First-principles data

PBEsol+SOC gives cubic La6GaFeO2 (#225) (remark: not the ground state) a calculated band-gap energy of 0.00 eV.
vdW-DF2 gives trigonal W2S3Te (#156) (uniaxially strained by +2% along [11-20]) an energy relative to the unstrained structure of 4.047 meV atom⁻¹ and a uniaxial normal stress (compression negative) of 2.761 GPa.
PBEsol gives monoclinic Cu2SiS3 (uniaxially strained by +1.2% along [001]) a lowest optical phonon frequency at Γ (imaginary shown as negative) of 70.29 cm^-1.
PBEsol predicts that TaIr2Cu (P4/mmm) (remark: without LO-TO splitting) has a highest phonon wavenumber at q = 0 (without LO–TO splitting) of 207 cm^-1.
PBEsol gives orthorhombic WNi2 (#71) an intrinsic resistivity at 300 K of 15.2 μΩ cm.
PET-OMat-S (machine-learned potential) predicts that monoclinic Co4Ni2Pt3 (#12) has an average volume per atom of 12.8 A^3/atom.
r2SCAN gives monoclinic SrPbCdO2Br2 (#8) an effective mass of electrons of 0.84 m_0.
r2SCAN gives PbCdSn2Sb4 (I-4) (+0.8% biaxial strain in the (001) plane) an a of 6.871 Å, a c-axis length of 12.92 Å, a volumetric mass density of 5.686 g/cc, an average nearest-neighbour interatomic distance of 2.882 Å, a distance from cadmium to the closest atom in its first coordination shell of 2.882 Å and a distance from Cd to its farthest first-shell neighbor of 2.882 Å.
PBEsol predicts that orthorhombic Rb2PdOSe (#44) (remark: without LO-TO splitting) has a highest phonon wavenumber at q = 0 (without LO–TO splitting) of 415 cm^-1.
LDA predicts that orthorhombic GaB2P3 (#44) has a directionally averaged hole effective mass (harmonic mean) of 0.274 m_0, a polycrystalline shear modulus in the Voigt-Reuss-Hill approximation of 110.0 GPa, an E_Hill of 260.4 GPa, a Poisson's ratio from the Hill-averaged bulk and shear moduli of 0.183 and a calculated Vickers hardness (empirical relation) of 16.61 GPa.
PBEsol gives rhombohedral ZnSiN2 (#166) (uniaxially strained by +1% along [0001]) an average volume per atom of 8.6 A^3/atom.
r2SCAN gives orthorhombic GeO2 (#33) (under uniaxial strain of +1% in the [100] direction, other dimensions fixed) a lowest optical phonon frequency at Γ (imaginary shown as negative) of 88.53 cm^-1, an orientationally averaged electronic relative permittivity εr,∞ of 2.672 and a direction-averaged n(0) of 1.635. When unstrained GeO2 (P42/mnm) is measured, the electronic permittivity is 4.4 (along c). When unstrained GeO2 (quartz, P3121) is measured, the refractive index is 1.735.
HSE06 gives trigonal KLiZrF6 (#149) an average volume per atom of 16.3 A^3/atom.
r2SCAN+SOC predicts that Ta2Ge (I4/mcm) has a density of states N(E) averaged over approximately EF ± 0.2 eV of 0.469 states/eV per atom.
r2SCAN gives NaYSeTe (R3m) an effective mass of electrons of 0.50 m_0.
r2SCAN gives orthorhombic Nb5Ni (#65) (+2% (001) biaxial strain) (remark: without LO-TO splitting) a highest phonon wavenumber at q = 0 (without LO–TO splitting) of 244 cm^-1.
r2SCAN gives PdAu7 (Fm-3m) a formation energy from the elements of -0.05 eV atom⁻¹.
r2SCAN gives orthorhombic In3B2As5 (#44) a calculated lowest direct bandgap of 0.176 eV.
r2SCAN gives hexagonal LiO (#189) (external pressure of 6 GPa) an a of 5.182 Å, a c-axis length of 3.878 Å, a volumetric mass density of 2.534 g/cc, an average nearest-neighbour interatomic distance of 1.744 Å, a distance from oxygen to the closest atom in its first coordination shell of 1.501 Å and a distance from O to its farthest first-shell neighbor of 1.515 Å. In experiments on LiO (hexagonal, P63/mmc) at ambient pressure, the density is 2.31 g/cm³ (298 K).
MS-PBEl predicts that orthorhombic KRbAsOF5 (#44) (remark: doubtful) has a directionally averaged hole effective mass (harmonic mean) of 4.859 m_0.
PBEsol gives monoclinic Mg2CdZnSe4 (#8) a lowest optical phonon frequency at Γ (imaginary shown as negative) of 39.49 cm^-1, an orientationally averaged electronic relative permittivity εr,∞ of 5.943 and a direction-averaged n(0) of 2.438.
PET-OMAD-S+D3(BJ) (machine-learned potential) gives orthorhombic Li2AgAuZrS4 (#23) a lowest optical phonon frequency at Γ (imaginary shown as negative) of -28.65 cm^-1.
PBEsol predicts that tetragonal ZrTiGe (#129) has an average volume per atom of 17.6 A^3/atom.
GFN1-xTB (tight binding) gives B2NAs (R3m) a density of states N(E) averaged over approximately EF ± 0.2 eV of 0.029 states/eV per atom.
GFN1-xTB (tight binding) predicts that wurtzite GaP (+2.4% (10-10) biaxial strain) has an average volume per atom of 23.3 A^3/atom. Measurements on unstrained GaP (F-43m) find a volume of 20.24 Å³/atom (diffraction).
PBEsol gives Si5C (Imm2) (at 4.5 GPa) a distance from Si to its farthest first-shell neighbor of 2.316 Å and a volumetric change of -3.586 %.
r2SCAN gives Mg2CdSc6Hg3 (Cmmm) a density of states N(E) averaged over approximately EF ± 0.4 eV of 0.877 states/eV per atom.
rVV10 gives trigonal CaMgVI6 (#149) (-1% (0001) biaxial strain) (remark: without LO-TO splitting) a highest phonon wavenumber at q = 0 (without LO–TO splitting) of 223 cm^-1.
r2SCAN gives hexagonal Hf4AlAsN2 (#187) a formation energy from the elements of -1.26 eV atom⁻¹.
r2SCAN predicts that orthorhombic RhPt2Cu (#47) has a lowest optical phonon frequency at Γ (imaginary shown as negative) of 86.81 cm^-1.
r2SCAN+D3(BJ) predicts that orthorhombic Cu3PS4 (#31) (-1.5% (010) biaxial strain) (remark: without LO-TO splitting) has a highest phonon wavenumber at q = 0 (without LO–TO splitting) of 519 cm^-1. As measured, unstrained Cu3PS4 (Pmn21) has a highest zone-centre phonon of 539 cm⁻¹ (298 K, A' mode, IR and Raman).
HSE06 predicts that ZnIn2O4 (Imma) (on the lattice of ZnGa2O4) has a calculated band-gap energy of 2.85 eV.